Measurements on RuAl (Pm-3m) find a bulk modulus of 208 GPa (polycrystal, experimental column of Table 8). According to MACE-MPA-0 (machine-learned potential), RuAl [P213] has a bulk modulus of 178 GPa.

According to SevenNet-0 (machine-learned potential), Cr2MoO9 [Cmmm] has a bulk modulus of 115 GPa.